{"compound": "TaSnTe4", "space_group": "P2/m", "system": "two-dimensional crystal, 1-layer slab", "method": "PBE+D3(BJ)", "remark": "doubtful", "density of states N(E) averaged over approximately EF ± 0.2 eV [states/eV per atom]": 0.289}
{"compound": "MoGeSi", "space_group": "I4mm", "system": "(110) face, 9.2 Å slab", "method": "PBE+D2", "density of states N(E) averaged over approximately EF ± 0.2 eV [states/eV per atom]": 0.546}
{"compound": "TiNbO4", "space_group": "Cmmm", "system": "(010) face, 10.0 Å slab", "method": "r²SCAN", "density of states N(E) averaged over approximately EF ± 0.2 eV [states/eV per atom]": 0.595}
{"compound": "ZrTiSi2", "space_group": "Pmn21", "method": "AM05", "density of states N(E) averaged over approximately EF ± 0.2 eV [states/eV per atom]": 0.305}
{"compound": "LiAuAsCl", "space_group": "Pmmn", "system": "(010) face, 9.5 Å slab", "method": "PBE+D3(BJ)", "density of states N(E) averaged over approximately EF ± 0.2 eV [states/eV per atom]": 0.151}
{"compound": "SrSi2", "space_group": "R-3m", "system": "(11-20) face, 7.8 Å slab", "method": "PW91", "density of states N(E) averaged over approximately EF ± 0.2 eV [states/eV per atom]": 0.489}
{"compound": "Fe3Sn", "space_group": "P63/mmc", "system": "(0001) surface, 8.5 Å film", "method": "GGA-PBE", "density of states N(E) averaged over approximately EF ± 0.2 eV [states/eV per atom]": 0.793, "spin polarisation near the Fermi level [%]": -33.09, "maximum local spin moment [Bohr magnetons]": 2.464}
{"compound": "Mn2Fe3", "system": "thin (001)-oriented layer, roughly 13 Å in thickness, a {310} face of the cubic parent, outermost manganese substituted with cobalt", "method": "GGA-PBEsol", "density of states N(E) averaged over approximately EF ± 0.2 eV [states/eV per atom]": 1.203, "spin polarisation near the Fermi level [%]": 21.60, "maximum local spin moment [Bohr magnetons]": 2.669}
{"compound": "FeCoB", "space_group": "Pbcm", "system": "(010) face, 5.0 Å slab", "method": "GGA-PBE", "density of states N(E) averaged over approximately EF ± 0.2 eV [states/eV per atom]": 1.058, "spin polarisation near the Fermi level [%]": -57.93, "maximum local spin moment [Bohr magnetons]": 2.653}
{"compound": "TaNb2N3", "space_group": "P-62m", "system": "(10-10) face, 8.9 Å slab", "method": "GGA-PBE", "density of states N(E) averaged over approximately EF ± 0.2 eV [states/eV per atom]": 0.379}
{"compound": "Ti2CO", "space_group": "R-3m", "system": "(10-10) surface, 4.3 Å film", "method": "GGA-PBEsol", "density of states N(E) averaged over approximately EF ± 0.2 eV [states/eV per atom]": 0.706}
{"compound": "RuNi", "space_group": "R-3m", "method": "r²SCAN", "density of states N(E) averaged over approximately EF ± 0.2 eV [states/eV per atom]": 1.194, "average band velocity magnitude at EF [10⁵ m/s]": 4.039}
{"compound": "CoCu", "space_group": "P-6m2", "system": "(11-20) face, 8.6 Å slab", "method": "GGA-PBE", "density of states N(E) averaged over approximately EF ± 0.2 eV [states/eV per atom]": 0.999, "maximum local spin moment [Bohr magnetons]": 1.794}
{"compound": "TiVGeSi3", "space_group": "C2", "system": "(100) surface, 4.2 Å film", "method": "WC", "density of states N(E) averaged over approximately EF ± 0.2 eV [states/eV per atom]": 0.599}
{"compound": "TaGe2", "space_group": "Fddd", "system": "(001) surface, 11.1 Å film", "method": "GGA-PBEsol", "density of states N(E) averaged over approximately EF ± 0.2 eV [states/eV per atom]": 0.637}
{"compound": "ZrTiN2", "space_group": "Pmmn", "system": "(100) face, 4.6 Å slab", "method": "revPBE", "density of states N(E) averaged over approximately EF ± 0.2 eV [states/eV per atom]": 0.505}
{"compound": "NiAl2", "space_group": "Immm", "system": "(001) face, 16.0 Å slab", "method": "r²SCAN", "density of states N(E) averaged over approximately EF ± 0.2 eV [states/eV per atom]": 0.433}
{"compound": "TiRuO4", "space_group": "Cmmm", "method": "GGA-PBEsol", "density of states N(E) averaged over approximately EF ± 0.2 eV [states/eV per atom]": 0.569, "spin polarisation near the Fermi level [%]": -36.64, "maximum local spin moment [Bohr magnetons]": 0.782}
{"compound": "PtCu6", "space_group": "C2/m", "system": "(100) face, 8.6 Å slab", "method": "GGA-PBE", "density of states N(E) averaged over approximately EF ± 0.2 eV [states/eV per atom]": 0.369}
{"compound": "PtCoOSe", "space_group": "R3m", "system": "(11-20) face, 4.6 Å slab", "method": "GGA-PBEsol", "density of states N(E) averaged over approximately EF ± 0.2 eV [states/eV per atom]": 0.931}
{"compound": "PtCu", "system": "thin (11-20)-oriented layer, roughly 10 Å in thickness, a {110} face of the cubic parent, outermost copper substituted with nickel", "method": "RPBE", "density of states N(E) averaged over approximately EF ± 0.2 eV [states/eV per atom]": 0.833, "spin polarisation near the Fermi level [%]": -39.14, "maximum local spin moment [Bohr magnetons]": 0.812}
{"compound": "gamma′-Pt3Al", "system": "(111) face, 4.5 Å slab", "method": "GGA-PBE", "density of states N(E) averaged over approximately EF ± 0.2 eV [states/eV per atom]": 0.923}
{"compound": "Hf2Zr3N5", "space_group": "C2/m", "system": "(100) face, 4.6 Å slab", "method": "GGA-PBEsol", "density of states N(E) averaged over approximately EF ± 0.2 eV [states/eV per atom]": 0.324}
{"compound": "L10 FePd", "method": "r²SCAN", "density of states N(E) averaged over approximately EF ± 0.2 eV [states/eV per atom]": 0.574, "average band velocity magnitude at EF [10⁵ m/s]": 5.357, "spin polarisation near the Fermi level [%]": -55.05, "maximum local spin moment [Bohr magnetons]": 3.172, "measured": "ordered moment = 3.01 μB (for Fe, extrapolated from room temperature to 0 K, by neutron diffraction)"}
{"compound": "VSnS4", "space_group": "C2/m", "system": "sheet, 1 layer", "method": "GGA-PBEsol", "density of states N(E) averaged over approximately EF ± 0.2 eV [states/eV per atom]": 0.439, "spin polarisation near the Fermi level [%]": 64.77, "maximum local spin moment [Bohr magnetons]": 0.762}
{"compound": "1T-TiTe2", "space_group": "P-3m1", "method": "PBEsol+D3(BJ)-ATM", "density of states N(E) averaged over approximately EF ± 0.2 eV [states/eV per atom]": 0.469, "average band velocity magnitude at EF [10⁵ m/s]": 4.840}
{"compound": "rock-salt YAs", "space_group": "Fm-3m", "system": "(001) face, 17.2 Å slab", "method": "r²SCAN", "density of states N(E) averaged over approximately EF ± 0.2 eV [states/eV per atom]": 0.048}
{"compound": "ScTaGa2As2", "space_group": "F222", "system": "(110) face, 8.8 Å slab", "method": "GGA-PBEsol", "density of states N(E) averaged over approximately EF ± 0.2 eV [states/eV per atom]": 0.280}
{"compound": "Au4NI", "space_group": "I-4m2", "system": "(100) surface, 14.4 Å film", "method": "r²SCAN", "density of states N(E) averaged over approximately EF ± 0.2 eV [states/eV per atom]": 0.105}
{"compound": "ZnAl3C3", "space_group": "R3m", "system": "(11-20) face, 8.4 Å slab", "method": "vdW-DF", "density of states N(E) averaged over approximately EF ± 0.2 eV [states/eV per atom]": 0.386}
{"compound": "B2 BeNi", "method": "vdW-DF-cx", "density of states N(E) averaged over approximately EF ± 0.2 eV [states/eV per atom]": 0.467, "average band velocity magnitude at EF [10⁵ m/s]": 4.580}
{"compound": "orthorhombic NiGe", "system": "(001) face, 8.6 Å slab", "method": "optB88-vdW", "density of states N(E) averaged over approximately EF ± 0.2 eV [states/eV per atom]": 0.499}